Calculated properties

r2SCAN+rVV10 predicts that BiCu2LaO2Te2 (P4mm) has a calculated widest gap near the Fermi level of 0.229 eV and a calculated gap between filled and empty levels of 0.229 eV.
MACE-MPA-0 (machine-learned potential) predicts that PtNi3 (R-3m) has a bulk modulus of 213 GPa.
DFT-PBEsol gives the (001) face of NaCl-type plutonium monoantimonide (12.3 Å film) a surface energy of 0.77 J/m2.
r2SCAN+D3(BJ) gives V2CaO5 (P21/m) a largest spin moment on one atom of 0.765 μB.
DFT-HSE06 gives neutral V_{Tl} in TiTl2LiCl6 (R-3) (40-atom cell) a density of states within about 0.4 eV of the Fermi level of 0.034 states/eV per atom, a spin polarisation near the Fermi level of 36.02 %, a net spin moment of the cell of 3 μB and a largest spin moment on one atom of 0.862 μB.
DFT-r2SCAN gives Ca3Ba3AsP5 (R3) a transverse speed of sound in a polycrystal of 2.783 km/s and an elastic Debye temperature of 297.6 K.
DFT-r2SCAN predicts that ordered Ba0.5Ca0.5Au5 (Pmmm) has a density of states within about 0.4 eV of the Fermi level of 0.346 states/eV per atom.
r2SCAN+D3(BJ)-ATM gives CuB2C8N8 (C2/m) a largest spin moment on one atom of 0.751 μB.
DFT-r2SCAN predicts that Ir3YB2 (P6/mmm) has a volume of 13.4 Å³/atom. In experiments on Ir3YB2 (C2/m), the volume is 13.18 Å³/atom (diffraction).
DFT-PBEsol gives IrAsTe (Pca21) a volume of 19.6 Å³/atom.
PET-OMat-S (machine-learned potential) predicts that AuRbS2 (P4/mbm) (remark: without LO-TO splitting) has a top optical phonon of 319 cm-1.
HSE06+D3 gives 1T-tin disulfide a volume of 23.4 Å³/atom.
MACE-MPA-0 (machine-learned potential) gives As_{Ge} in Rh3BaGe2 (Imma) (1 in 12) a substitution energy of 0.18 eV.
r2SCAN+rVV10 predicts that neutral V_{Te} (site 2 of 4) in Mo3TiTe8 (Cm) (24-atom cell) has a density of states within about 0.4 eV of the Fermi level of 0.515 states/eV per atom.
DFT-PBEsol predicts that IrPdSi2 (Pmc21) has an energy of formation of -0.71 eV/atom.
DFT-HSE06 predicts that Zn_{Ge} in Ge2N2O (Cm) (1 in 12) has a substitution energy of 4.46 eV.